Calculated properties

cadmium tin arsenide (Cd6Sn5As12) (I-43m)
functional: HSE
computed band gap: 0.71 eV

calcium vanadium oxide (CaVO3) (P-1)
functional: r2SCAN+U
computed band gap: 1.31 eV

osmium disilicide (Cmce)
functional: DD-r2SCANH with spin-orbit coupling
computed band gap: 1.39 eV
measured: band gap = 1.4 eV (thermal activation of high-temperature resistivity)

Li2Ge3B12 (P42/mmc)
functional: r²SCAN
computed band gap: 0.00 eV

molybdenum disilicide (P6222)
functional: HSE
computed band gap: 0.40 eV

Hg5S4O14 (P-1)
functional: HSE
computed band gap: 3.46 eV

magnesium cadmium telluride (MgCd2Te3) (Cc)
functional: HSE
computed band gap: 2.15 eV

AlSbSe (Pm)
functional: DD-r2SCANH with spin-orbit coupling
computed band gap: 1.60 eV

MnGe2O6 (Pnnm)
functional: HSE
computed band gap: 2.91 eV

Sc8O7 (P4332)
functional: r²SCAN
computed band gap: 0.00 eV

ScTi4Ni4CuSn5 (R3m)
functional: HSE
computed band gap: 0.28 eV

GaV2O4 (I41/amd)
functional: r²SCAN
computed band gap: 0.00 eV